Simulation summary

We ran DD-r2SCANH with spin-orbit coupling on ordered HfSe₀.₅S₂.₅ (Pm) and found that its theoretical band gap is 1.92 eV. When Ga4 Li1 Na3 O24 Si8 (P2) is calculated with r2SCAN, the theoretical band gap is 5.31 eV. When O20 Sn7 Ti3 (Cmmm) is calculated with HSE06, the theoretical band gap is 3.75 eV. We ran r2SCAN+rVV10 on Ag2 In2 Se3 Te1 (C2) and found that its theoretical band gap is 0.41 eV. We ran HSE06 on Ag2 Be1 Se4 Sn1 (I4̄2m) and found that its theoretical band gap is 0.71 eV. We ran r2SCAN on Mn1 Pd6 Sb1 (P4/mmm) and found that its theoretical band gap is 0.00 eV. When Ag2InGaO4 (R-3m) is calculated with HSE06, the theoretical band gap is 1.72 eV. When Ag1 N2 P1 (I4̄2d) is calculated with HSE06, the theoretical band gap is 3.40 eV. We ran DD-r2SCANH with spin-orbit coupling on B1 Cu2 In1 Se4 (I4̄) and found that its theoretical band gap is 1.58 eV. When Li2 Mn2 O7 Si2 (Ama2) is calculated with r2SCAN+U+rVV10, the theoretical band gap is 3.32 eV. When K5 Na3 Nb3 O24 Ta5 (P1) is calculated with HSE06, the theoretical band gap is 3.59 eV. We ran HSE06 on Ag2 S4 Sn1 Zn1 (I4̄2m) and found that its theoretical band gap is 1.36 eV. When S2 Se1 Zn3 (Imm2) is calculated with HSE06, the theoretical band gap is 2.92 eV. When KCaBiCl6 (P21) is calculated with HSE06, the theoretical band gap is 4.99 eV. When CoNi7 (Fm-3m) is calculated with r2SCAN, the theoretical band gap is 0.00 eV. When Ge2 Sb2 Se5 (P3̄m1) is calculated with HSE06, the theoretical band gap is 0.36 eV. When Ag3BO3 (R-3c) is calculated with DD-RSH-CAM with spin-orbit coupling, the theoretical band gap is 2.77 eV. When Ca1 Li2 O4 Si1 (I4̄2m) is calculated with HSE06, the theoretical band gap is 7.29 eV. We ran HSE06 on Ca2HoTaO6 (P21/c) (remark: 4f levels left out) and found that its theoretical band gap is 5.70 eV. We ran r2SCAN+rVV10 on YAlSe3 (R3m) and found that its theoretical band gap is 1.48 eV. We ran HSE06 on Mg2CdZn2Te5 (C2) and found that its theoretical band gap is 2.53 eV. When Cd1 Mg2 S4 Zn1 (I4̄2m) is calculated with HSE06, the theoretical band gap is 3.50 eV. We ran r2SCAN on As1 Sc5 Te5 (C2/m) and found that its theoretical band gap is 0.00 eV. When B2 K3 O12 Ta3 (P6̄2m) is calculated with HSE06, the theoretical band gap is 4.23 eV. When it is measured, the optical gap is 4.2 eV (at an unstated temperature).